Computed values

formula & space group & case & theory & remark & result & measured \\
\hline
tetragonal CsAuI3 perovskite & I4/mmm & - & optB88-vdW & - & lattice constant a 8.283 Å; lattice constant c 12.050 Å & a = 8.285, c = 12.085 Å (tetragonal distorted perovskite, single crystal, 298 K, single-crystal X-ray diffraction) \\
hcp lutetium & - & - & MS2 & - & elastic constant C33 103 GPa; elastic constant C44 33.5 GPa; elastic constant C66 33.8 GPa & C33 = 80.9 GPa (295 K, measured values compiled by Hearmon), C44 = 26.79 GPa (single crystal, ultrasonic), C66 = 28.5 GPa (hcp, single crystal, 147.4 K) \\
HgTe & F-43m & - & SCAN & - & isotropic shear modulus 14.5 GPa; isotropic Young's modulus 38.9 GPa; isotropic Poisson's ratio 0.344; elastic constant C11 52.1 GPa; elastic constant C12 36.2 GPa; elastic constant C13 36.2 GPa & shear modulus = 14.7 GPa, Young's modulus = 39.4 GPa (290 K, Hill average from single-crystal stiffnesses), Poisson's ratio = 0.344 (isotropic average of measured elastic constants), C11 = 53.86 GPa (single crystal, 290 K, ultrasonic), C12 = 41.5 GPa \\
Bi7 F11 O5 & No. 5 & - & HSE06 & it relaxed far from the starting structure & calculated least direct gap 5.35 eV & band gap = 4.05 eV (UV-vis diffuse reflectance) \\
CsCl-type ammonium chloride & No. 215 & - & rVV10 & - & isotropic shear modulus 15.0 GPa; isotropic Young's modulus 38.5 GPa; isotropic Poisson's ratio 0.279; elastic constant C11 49.4 GPa; elastic constant C12 18.7 GPa; elastic constant C13 18.7 GPa & - \\
alpha-cesium antimony chloride & No. 150 & - & r²SCAN+rVV10 & - & cohesive energy 3.13 eV per atom & - \\
Cl5 Hg7 In1 S6 & No. 2 & - & PBE & - & lattice constant a 7.680 Å; lattice constant b 11.095 Å; lattice constant c 14.224 Å; cell angle α 110.74 degrees; cell angle β 107.26 degrees; cell angle γ 90.77 degrees & - \\
beta-FeSe & P4/nmm & - & HSEsol & - & Debye temperature 190 K & Debye temperature = 223 K (in the orthorhombic phase below about 90 K, from the low-temperature heat capacity, on a single crystal) \\
rock-salt europium telluride & - & - & PBE+D3 & - & TO phonon at Γ 122 cm⁻¹ & zone-centre TO phonon = 111.7 cm⁻¹ (2 K, IR measurements) \\
cubic magnesium germanide & - & r²SCAN-relaxed geometry & QSGW with the vertex & - & calculated least direct gap 1.82 eV & smallest direct gap = 1.64 eV (antifluorite, E0 transition at k = 0, tentative assignment, electroreflectance) \\
rock-salt barium telluride & No. 225 & - & revPBE+D3 & - & formation energy -1.79 eV per atom & formation enthalpy = -269.6 kJ/mol \\
titanium(III) oxychloride & No. 59 & - & r²SCAN, Reuss's bound, as under hydrostatic pressure & - & bulk modulus 15 GPa & bulk modulus = 31 GPa (orthorhombic layered oxyhalide, ambient-pressure phase, 300 K, synchrotron x-ray powder diffraction) \\
TaMn2 & P63/mmc & - & revPBE & - & volume 13.4 Å³ per atom & volume = 13.26 Å³/atom (diffraction) \\
rock-salt sodium bromide & - & - & vdW-DF-cx & - & isotropic shear modulus 12.6 GPa; isotropic Young's modulus 31.4 GPa; isotropic Poisson's ratio 0.245; elastic constant C11 46.0 GPa; elastic constant C12 7.7 GPa; elastic constant C13 7.7 GPa & shear modulus = 12 GPa (polycrystal, 298 K), Young's modulus = 28 GPa (cubic, polycrystal, 293 K), Poisson's ratio = 0.27 (single crystal, 300 K, isotropic average of handbook single-crystal elastic constants), C11 = 39.7 GPa (NaCl type, single crystal, 298 K), C12 = 9.7 GPa (rock-salt, single crystal, 293 K) \\
K1 S4 Si1 Yb1 & No. 4 & - & LAK & - & formation energy -1.50 eV per atom & - \\
spinel FeV2O4 & - & - & RPBE & - & magnetic moment 0.00 μB per atom & saturation moment per atom = 0.151 μB (spinel) \\
Au2 Zr1 & No. 139 & - & PBE & - & formation energy -0.61 eV per atom & - \\
rock-salt LaSb & Fm-3m & - & vdW-DF-cx & - & volume 33.8 Å³ per atom & volume = 34.35 Å³/atom (diffraction) \\
tetragonal bismuth oxyiodide & No. 129 & geometry optimized at the r²SCAN+rVV10 level & DD-RSH-CAM with spin-orbit coupling & - & calculated least direct gap 2.28 eV & smallest direct gap = 1.94 eV (298 K, optical absorption) \\
rubidium cobalt fluoride & No. 221 & - & revTPSS & - & spin moment of Co 2.57 μB & RbCoF3 (phase not stated): ordered moment = 3 μB (for Co, 4.2 K) \\
rutile NiF2 & P42/mnm & - & BEEF-vdW, with its ensemble's spread & - & formation energy -1.86 eV per atom & formation enthalpy = -157.2 kcal/mol, or -2.272 eV/atom (298 K) \\
lithium perchlorate & No. 62 & - & vdW-DF3-opt2 & - & formation energy -0.67 eV per atom & formation enthalpy = -381 kJ/mol (298.15 K, evaluated thermochemical table) \\
Rh2 Sn1 V1 & No. 139 & - & r²SCAN+rVV10 & - & volume 15.1 Å³ per atom & volume = 15.04 Å³/atom (diffraction) \\
chalcopyrite lithium gallium telluride & - & geometry optimized at the r²SCAN+rVV10 level & HISS & - & calculated band gap 2.73 eV & band gap = 2.31 eV (chalcopyrite) \\
Cs1 Cu2 I3 & No. 63 & - & optB88-vdW & - & formation energy -0.66 eV per atom & - \\
NaYbP2S6 & P-1 & - & HSE06 & - & lattice constant a 6.946 Å; lattice constant b 7.111 Å; lattice constant c 9.179 Å; cell angle α 86.64 degrees; cell angle β 88.04 degrees; cell angle γ 88.04 degrees & - \\
scacchite (MnCl2) & R-3m & - & r²SCAN0 & - & spin moment of Mn 4.55 μB & - \\
Ba1 Mn2 P2 & No. 139 & - & PBE+U & - & lattice constant a 4.163 Å; lattice constant c 13.289 Å & a = 4.037, c = 13.061 Å (diffraction) \\
tin niobate & No. 15 & - & r2SCAN & - & lattice constant a 17.168 Å; lattice constant b 4.892 Å; lattice constant c 5.586 Å; cell angle β 91.40 degrees & SnNb2O6 (C2/c): a = 17.12 Å (film, 20 nm, X-ray diffraction, on the paper's own axes) \\
Ge1 Li2 Pb1 S4 & No. 121 & - & PBE+D3 & - & lattice constant a 6.474 Å; lattice constant c 7.732 Å & a = 6.522, c = 7.76 Å (tetragonal, 173 K) \\
V6O13 & C2/m & - & r²SCAN0 & - & volume 11.2 Å³ per atom & volume = 11.49 Å³/atom (diffraction) \\
B1 silver bromide & - & - & PBE+D3 & - & static dielectric constant 13.0 & static permittivity = 12.2 (298 K, at 1 MHz) \\